AuSbSn$_8$ (#21), (100) biaxial strain, ε$_∥$ = +4.5%, ε$_⊥$ = 0 by DFT-PBE => computed energy band gap 0.00 eV
rhombohedral In₂GaAlO₆ (R3), -2.25% uniaxial strain along [1-100] by HSE06@PBE => computed energy band gap 3.80 eV
Zr2CN (P4/mmm), at 8 GPa by DFT (r2SCAN) => computed energy band gap 0.00 eV
Rh2S3 (R-3c) by HSE06@PBE => computed energy band gap 1.10 eV [experiment: Rh2S3 (Pbcn): band gap = 0.8 eV (300 K, thermal activation)]